Q: What does PET-OMAD-S (machine-learned potential) give for wurtzite cadmium selenide?
A: The bulk elastic modulus is 51 GPa.
In the lab, CdSe (P63mc) shows a bulk modulus of 53 GPa (wurtzite).

Q: What does PET-OMAD-S (machine-learned potential) give for Si3GeO8 in Immm, orthorhombic?
A: The bulk elastic modulus is 268 GPa.

Q: What does r²SCAN give for Sc2Ge in P63/mmc, hexagonal?
A: The bulk elastic modulus is 86 GPa.

Task: estimate the GGA-PBEsol result for Li4IBr3 in Pm-3m, cubic.
Answer: bulk elastic modulus 27 GPa

Q: What does GGA-PBEsol give for LaB6 in Pm-3m?
A: The bulk elastic modulus is 181 GPa.
In experiments on it, the bulk modulus is 173 GPa (CaB6 type).

Task: estimate the GFN1-xTB (tight binding) result for InB3P4 in I-42m, tetragonal.
Answer: bulk elastic modulus 120 GPa

Task: estimate the GGA-PBEsol result for SiGe3O8 in Immm, orthorhombic.
Answer: bulk elastic modulus 245 GPa

Task: estimate the SevenNet-l3i5 (machine-learned potential) result for WNbC in R3m, rhombohedral.
Answer: bulk elastic modulus 208 GPa